{"compound": "LiHgBr3", "space_group": "C2/m", "method": "r²SCAN+D3(BJ)", "lattice constant a [Å]": 13.40, "lattice constant b [Å]": 3.966, "lattice constant c [Å]": 10.88, "density [g/cm³]": 5.139, "mean distance to the nearest neighbour [Å]": 2.599, "β of the conventional cell [°]": 91.77}
{"compound": "CdHgZn2Se4", "space_group": "Cm", "system": "-2% uniaxial deformation along [100]", "method": "HSE06", "lattice constant a [Å]": 15.18, "lattice constant b [Å]": 4.201, "lattice constant c [Å]": 7.267, "density [g/cm³]": 6.090, "mean distance to the nearest neighbour [Å]": 2.516, "shortest distance from Cd to its first shell of neighbours [Å]": 2.630}
{"compound": "Sc2Se3 (scandium sesquiselenide)", "space_group": "Immm", "method": "r²SCAN", "lattice constant a [Å]": 3.830, "lattice constant b [Å]": 5.396, "lattice constant c [Å]": 11.90, "density [g/cm³]": 4.414, "mean distance to the nearest neighbour [Å]": 2.691, "shortest distance from Sc to its first shell of neighbours [Å]": 2.687, "lab value": "Sc2Se3 (Sc2S3 type, orthorhombic, Fddd): density 4.55 g/cm³ (298 K)"}
{"compound": "AuCd-type MoIr", "system": "-1% uniaxial deformation along [001]", "method": "r²SCAN", "lattice constant a [Å]": 4.441, "lattice constant b [Å]": 2.763, "lattice constant c [Å]": 4.775, "density [g/cm³]": 16.34, "mean distance to the nearest neighbour [Å]": 2.716, "shortest distance from Ir to its first shell of neighbours [Å]": 2.716, "lab value": "MoIr (Pmma): a = 4.429, b = 2.752, c = 4.804 Å (diffraction, on the paper's own axes)"}